Simulation summary

compound  symmetry  system  functional  remark  calculated bandgap energy [eV]  experimental value
WSTe  Pmma, #51  -  HSE12  -  1.5  -
Na2FrP  Pmmn, #59  -  HSE06  -  0.6  -
RuTlCs2F6 (110)  Fm-3m, #225  film 9.8 angstroms in thickness  r2SCAN  -  0.3  -
CoPt2Pd2  I4/mmm  (110) surface, 5.7 Å film  r2SCAN  -  0.0  -
HfZrAu10Ag4  Cmmm  -  MS1  -  0.0  -
NiTiGe2  P4/nmm, #129  -  HSE03  -  0.0  -
Al3PtHf3Ge2  P-62m, #189  -  HSE12s  -  0.0  -
Mn4HfP2  P42/mnm, #136  -  HSE06  -  0.0  -
Pd5S2  C2/c  -  HSEsol  -  0.0  -
Sr2Ni3  Cmce  -  r2SCAN  -  0.0  -
Ta3B2 (101)  P4/mbm, #127  film 4.3 angstroms in thickness  HSE06  -  0.0  -
CdPb4S3Se2 (100)  I4mm, #107  film 8.4 angstroms in thickness  r2SCAN  -  1.5  -
In5P4As  R-3m  (11-20) surface, 3.9 Å film  HSE06  doubtful  0.3  -
Al5ZnSc6 (010)  Cmmm, #65  film 21.2 angstroms in thickness  r2SCAN  -  0.0  -
Ti4IrCu  P4/mmm  -  HSE06  -  0.0  -
Cs2SrMgBi2  P-4m2  -  r2SCAN  -  1.0  -
CsScS2  R3m  (11-20) surface, 9.6 Å film  HISS  -  3.3  -
Ni4LaGe2 (101)  I4/mcm, #140  film 10.5 angstroms in thickness  HSE06  -  0.0  -
ordered In0.2Al0.8As0.6Sb0.4 (010)  Imm2, #44  film 6.3 angstroms in thickness  HSE06  -  0.5  -
V2Ba3O8  R-3m, #166  -  LDA  -  3.8  band gap = 3.57 eV (powder, UV-vis diffuse reflectance)
Cu2SiSe3 (100)  Imm2, #44  film 11.7 angstroms in thickness  HSE06  -  1.0  -
CdHg2Zn3Se6  Pmm2  -  HSE06  -  1.1  -
CuUBa2O6 (100)  I4/m, #87  film 8.5 angstroms in thickness  HISS  doubtful  0.0  -
Pb4GeTe5 (110)  I4, #79  film 21.3 angstroms in thickness  HSEsol  -  1.4  -
Ir3Mn  P-6m2, #187  -  HSE06  -  0.0  -
AlScGa2O6  R3, #146  -  B1WC  -  5.4  -
AgYCa2 (110)  P4mm, #99  film 5.2 angstroms in thickness  HSE06  -  0.0  -
Zn2AgY3 (101)  P4/mmm, #123  film 6.7 angstroms in thickness  HSE06  -  0.0  -
V3WAl2C2  P3m1  (11-20) surface, 5.8 Å film  r2SCAN+SOC  -  0.0  -
MoZrTi2C4 (11-20)  R3m, #160  film 4.7 angstroms in thickness  HSE06  -  0.0  -
Ga6AlBP4Sb4  Cm  -  r2SCAN  -  0.0  -
Rh3Y2Si (10-10)  P63/mmc, #194  film 14.2 angstroms in thickness  SG4  -  0.0  -